PBEsol predicts that θ-TaN [P-6m2] (-0.75% biaxial strain in the (10-10) plane) has a calculated band gap of 0.0 eV. Experimentally, unstrained TaN (ε, hexagonal B35) has a band gap of 0 eV (a metal, no gap). QSGW gives MgZn3S4 [P-4m2, #115] a calculated smallest direct gap of 4.522 eV. When Zn0.75Mg0.25S (alloy, P63mc) is measured, the band gap is 3.95 eV (film, 300 K, optical transmission). PBEsol predicts that Cs2ThBr5I [I4mm, #107] (-0.8% uniaxial deformation along [100]) (remark: without LO-TO splitting) has a top optical phonon of 190 cm⁻¹. PET-MAD-S 1.6 (machine-learned potential) gives MoPd2 [Immm, #71] a lowest optical phonon at the zone centre (negative if imaginary) of 134.3 cm⁻¹. RS-DDH gives zinc-blende AlAs (applied [001]–[110] shear of +3%) a calculated smallest direct gap of 2.644 eV. When unstrained AlAs (F-43m) is measured, the smallest direct gap is 3.01 eV (300 K). r²SCAN predicts that CaRu2P2 [I4/mmm] (remark: without LO-TO splitting) has a top optical phonon of 381 cm⁻¹. HSE06 gives SnSTe [C2/m, #12] a density of states within about 0.2 eV of the Fermi level of 0.115 states/eV per atom. PET-MAD-S 1.6 (machine-learned potential) gives wurtzite CdSe [P6_3mc, #186] a mean lattice thermal conductivity at 300 K of 7.433 W/(m K), a lattice thermal conductivity across the c axis at 300 K of 7.259 W/(m K), a lattice thermal conductivity along the c axis at 300 K of 7.782 W/(m K) and a mean lattice thermal conductivity at 300 K with a single isotope of each element of 7.610 W/(m K). In the lab, CdSe (P63mc) shows a thermal conductivity of 9 W/(m K) (295 K), a thermal conductivity of 6.2 W/(m K) (hexagonal, point group 6mm, single crystal, in the basal plane, 293 K) and a thermal conductivity of 6.9 W/(m K) (hexagonal, point group 6mm, single crystal, along c, 293 K). MACE-MPA-0 (machine-learned potential) predicts that Ni3SnN [Pm-3m, #221] ((111) plane strained biaxially by +3%, remaining dimensions unchanged) has an energy relative to the unstrained cell of 21.21 meV/atom and a mean in-plane stress, positive in tension of 8.887 GPa. r²SCAN gives Ti4ZnInO2 [P-6m2, #187] (+2.4% equibiaxial strain in (10-10)) a density of states within about 0.2 eV of the Fermi level of 0.707 states/eV per atom, an energy relative to the unstrained cell of 13.06 meV/atom and a mean in-plane stress, positive in tension of 6.297 GPa. r²SCAN+rVV10 gives Be2SnSiAs4 [I-4, #82] (-0.8% equibiaxial strain in (110)) a volume of 20 Å³ per atom. r²SCAN gives PdZn [C2/m, #12] a volume of 14 Å³ per atom. Measurements on PdZn (P4/mmm) find a volume of 14.06 Å³/atom (diffraction). r²SCAN gives BaSr3Ni4Si4 [I4mm, #107] an energy of formation of -0.5 eV per atom. MS-B86bl predicts that TiCuZnIn [Pmmm] has a density of states within about 0.2 eV of the Fermi level of 0.773 states/eV per atom and a mean Fermi velocity of 3.489 10⁵ m/s. PBEsol predicts that Rb2FeBr4 [I4/mmm, #139] (remark: not the ground state) has a net moment of 0.6 μB per atom. HSE06 predicts that Sc2TiO [P6_3/mmc, #194] has an energy of formation of -1.5 eV per atom. rVV10 gives GeF4 [I-43m, #217] (pressurized to 1 GPa) a lowest optical phonon at the zone centre (negative if imaginary) of 155.4 cm⁻¹. BLYP predicts that omega-Ta [P6/mmm, #191] has a lowest optical phonon at the zone centre (negative if imaginary) of -100.2 cm⁻¹. HSE06 gives PdNiSi2 [Pmn2_1, #31] a calculated band gap of 0.0 eV. r²SCAN predicts that InAl3P3As [P3m1, #156] (at the lattice parameters of InAl3P3Sb) (remark: without LO-TO splitting) has a top optical phonon of 423 cm⁻¹. HSE06 predicts that La2Cr2O3S2 [I4/mmm, #139] (remark: not the ground state) has an energy of formation of -2.5 eV per atom. HSE06 gives LaCo2Ge2 [I4/mmm, #139] a density of states within about 0.2 eV of the Fermi level of 0.271 states/eV per atom. r²SCAN gives ZrAu [Pmma, #51] a volume of 19 Å³ per atom. HISS+SOC gives La2Ni3PdAs4 [C222, #21] (remark: doubtful: the cell and its end members may not have kept one structure) an energy of mixing from LaNi2As2 and LaPd2As2 in the I4/mmm structure of 17.25 meV/atom. LDA gives NiCuIn4 [P4/mmm, #123] a volume of 19 Å³ per atom. rev-vdW-DF2 predicts that Lu3ScZn2In2 [I4mm, #107] (remark: doubtful: it includes the strain energy of another functional's geometry) has an energy of mixing from Sc2ZnIn and Lu2ZnIn in the P4/mmm structure of 2.338 meV/atom. HSE06 gives TiNbMoGe [P4mm, #99] a calculated band gap of 0.0 eV. PBEsol+DMFT gives half-Heusler ZrRhBi a calculated band gap of 0.9 eV. PET-OMAD-S (machine-learned potential) predicts that Li3YSc2S3Te3 [P31m, #157] (remark: without LO-TO splitting) has a top optical phonon of 385 cm⁻¹. LDA gives CdGe2As2 [R-3m, #166] (remark: without LO-TO splitting) a top optical phonon of 211 cm⁻¹. r²SCAN gives SrHOI [P6_3mc, #186] (-3% equibiaxial strain in (0001)) a lattice constant a of 4.149 Å, a lattice constant c of 11.70 Å, a density of 4.409 g/cm³, a mean distance to the nearest neighbour of 1.866 Å, a shortest distance from I to its first shell of neighbours of 3.045 Å and a longest distance from I to its first shell of neighbours of 3.840 Å. MS-PBEl predicts that full-Heusler Co2MnGa (+3% uniaxial deformation along [111]) has a net moment of 1.0 μB per atom. Measurements on unstrained Co2MnGa (cubic Heusler, Fm-3m) find a saturation moment per atom of 1.01 μB.